Calculated properties

NaBaH3 [Pnma]
functional: hybrid DFT (HSE06)
calculated smallest valence-to-conduction band separation at the same k-point: 3.54 eV

antiperovskite La3InO [Pm-3m]
functional: r2SCAN+rVV10
mean atomic volume: 25.9 Å^3/atom

Na2TaNbO6 [R3]
functional: DFT (r2SCAN)
formation energy: -2.83 eV per atom

PbCuI3 [P3m1]
functional: r2SCAN+rVV10
magnetic moment per atom: 0.00 μ_B/atom

C dopant in Al35Ga10In3N48
functional: our DFT code (r2SCAN, Freysoldt)
depth of the (+/−) level: 0.494 eV
U parameter of the defect centre: 0.114 eV
vertical ionization energy of the defect: 1.90 eV

demicheleite-(I) (BiSI) [Pnma]
functional: r2SCAN+rVV10
mean atomic volume: 30.9 Å^3/atom
measured: volume = 29.62 Å³/atom (diffraction)

AuTaS2 [P-6m2]
functional: DFT-PBE
magnetic moment per atom: 0.00 μ_B/atom

Li2BaO2 [Pnma], (001) surface
functional: DFT (r2SCAN)
surface formation energy: 0.70 J/m^2

BaBeS2 [P21/c]
functional: r2SCAN+rVV10
formation energy: -1.80 eV per atom

Li2ZnF4 [P4122], Mg_Li center
functional: r2SCAN, against HSE06's band edges
dopant donor ionisation energy from the conduction-band edge: 1.82 eV
deepest defect level measured from the nearest band edge: 1.82 eV

YPd2Ge2(103) surface [I4/mmm]
functional: RPBE
RPBE molecular adsorption energy of H2: -0.08 eV

crystal of CuGaSe2 grown at anion share 1, copper share 1 and a temperature of 950 °C, with lithium doping of 10^18.8 per cm³
functional: VASP (PBEsol)
remark: a lower limit
log10 of the solid solubility limit in atoms/cm³: 21.50

Fe2Al [P-3m1]
functional: DFT (r2SCAN)
formation energy: -0.14 eV per atom

Si: silicon with 2 As added and 3 Si removed, structure 0e4e6e
functional: our DFT code (PBEsol)
energy change from the start: -0.41 eV

PbAs2O6 [P63/mcm]
functional: DFT (r2SCAN)
electronic dielectric permittivity ε_el (r2SCAN meta-GGA): 4.10

NbVO5 [P21/c]
functional: hybrid DFT (HSE06)
calculated energy gap: 3.51 eV

HfAsSe [P4/nmm]
functional: r2SCAN+rVV10
calculated energy gap: 0.00 eV

Ba4Pd9Ag4H2(0001) surface [R-3m]
functional: DFT (r2SCAN)
workfunction: 1.74 eV

NiPt2B2(10-17) surface [R-3m], treated as non-magnetic
functional: DFT-PBE
surface formation energy: 1.22 J/m^2

Ca3Be2F10 [P-1]
functional: hybrid DFT (HSE06)
calculated energy gap: 9.23 eV

LaPd2Tl [Fm-3m]
functional: DFT (r2SCAN)
density: 10.63 g cm⁻³
signed distance to the hull of all other phases (positive above): 94 meV atom⁻¹
cohesive energy E_c: 4.17 eV per atom
DOS at E_F: 0.56 per eV per atom

PrPO4 [P21/c]
functional: hybrid DFT (HSE06)
remark: 4f levels left out
calculated smallest valence-to-conduction band separation at the same k-point: 7.50 eV

ZrSn2O6 [Pnnm]
functional: DFT (r2SCAN)
mean atomic volume: 12.4 Å^3/atom

Suzuki-type Na6MgCl8
functional: r2SCAN+rVV10
calculated smallest valence-to-conduction band separation at the same k-point: 6.07 eV

BaSc2Cu3(001) surface [I4/mmm]
functional: DFT (r2SCAN)
workfunction: 2.49 eV

CaHfIr2 [Cmcm]
functional: r2SCAN+rVV10
calculated energy gap: 0.00 eV

GaAs, doped with 10^16.4 cm⁻³ Mg, grown at 600 °C with anion share 0.2 and 10^−1 bar of hydrogen, annealed at 400 °C
functional: our DFT code (r2SCAN)
base-10 logarithm of the hole concentration per cm³: 16.40
supersaturation (μ − μ_sat): -0.590 eV

Ni3Ag on Ni(111) at 277 °C and +2% strain
functional: RPBE
lowest swap energy with the first subsurface layer: 1.07 eV
E_ads(CO): -1.47 eV

Cd2SCl2 [P-3m1]
functional: r2SCAN+rVV10
density: 4.78 g cm⁻³
cohesive energy E_c: 2.83 eV per atom

AcB2P2O2N5 [Pmn21]
functional: DFT (r2SCAN)
compression modulus: 162 GPa

(NO2)ClO4 [C2/c]
functional: DFT (r2SCAN)
magnetic moment per atom: 0.00 μ_B/atom

fcc Ac(331) surface
functional: DFT (r2SCAN)
workfunction: 2.82 eV